First-principles data

We ran PBE+U on Li2MnGaF7 in Imma, orthorhombic and found that its lattice constant a is 7.541 Å, its lattice constant b is 10.56 Å and its lattice constant c is 7.054 Å. We ran DFT-r2SCAN on Bi2RuAlO6 in P4/mmm, tetragonal and found that its lattice constant a is 5.511 Å, its lattice constant c is 3.780 Å, its density is 9.286 g/cm³ and its mean distance to the nearest neighbour is 2.051 Å. We ran DFT-r2SCAN on TaNbO4 in Cmmm (at 20 GPa) and found that its lattice constant a is 6.857 Å, its lattice constant b is 6.866 Å, its lattice constant c is 2.814 Å, its density is 8.469 g/cm³, its mean distance to the nearest neighbour is 1.960 Å and its shortest distance from Nb to its first shell of neighbours is 1.970 Å. We ran DFT-PBE on NaRuO2 in R-3m (-3% uniaxial strain along [0001]) and found that its lattice constant a is 3.137 Å, its lattice constant c is 15.50 Å, its density is 5.886 g/cm³, its mean distance to the nearest neighbour is 2.164 Å, its shortest distance from O to its first shell of neighbours is 2.096 Å and its longest distance from O to its first shell of neighbours is 2.096 Å. In the lab, unstrained NaRuO2 (R-3m) shows a = 3.018, c = 16.493 Å (diffraction). We ran DFT-PBE on Hf3GeO8 in P-4m2, tetragonal (at p = 12 GPa) and found that its lattice constant a is 3.479 Å, its lattice constant c is 10.31 Å, its density is 9.791 g/cm³, its mean distance to the nearest neighbour is 1.997 Å and its mean distance from the Ge site to its 4 nearest neighbours is 1.957 Å. When TiSnS2Se2 in P3m1, trigonal is calculated with PBE+D3(BJ), the lattice constant a is 3.604 Å, the lattice constant c is 11.71 Å, the density is 4.897 g/cm³ and the mean distance to the nearest neighbour is 2.545 Å. When HfZrTi2O8 in C222 (-1.5% uniaxial strain along [010]) is calculated with DFT-r2SCAN, the lattice constant a is 5.532 Å, the lattice constant b is 9.963 Å, the lattice constant c is 5.532 Å, the density is 5.375 g/cm³, the mean distance to the nearest neighbour is 1.980 Å and the shortest distance from Hf to its first shell of neighbours is 2.016 Å. We ran DFT-PBEsol on a sheet of Sb2Te3 and found that its lattice constant a is 4.236 Å, its mean distance to the nearest neighbour is 3.013 Å, its height between the outermost atoms is 7.344 Å, its shortest distance from Sb to its first shell of neighbours is 2.981 Å and its longest distance from Sb to its first shell of neighbours is 3.139 Å.